Calculated properties

| formula | space group | case | method | remark | result | observed |
|---|---|---|---|---|---|---|
| TcP₃ | Pnma | (010) slab, 4.6 Å film | DFT-r2SCAN | - | ionization potential 4.36 eV | - |
| CsRbAg2Br6 | I-4m2 | - | r2SCAN+D3(BJ) | - | DOS near E_F (about ±0.4 eV) 0.234 states/eV per atom | - |
| MgZr2Ir3 | P4/mmm | Ni substituting for Ir (next to 6 Ir, 4 Mg and 4 Zr), 1 in 12 | DFT (LDA) | doubtful: it includes the strain energy of another functional's geometry | substitution energy E_sub 0.94 eV | - |
| hexagonal gadolinium oxysulfide | P3̄m1 | - | DFT-r2SCAN | - | volume 17.2 Å³ per atom | volume = 17.15 Å³/atom (293 K, diffraction) |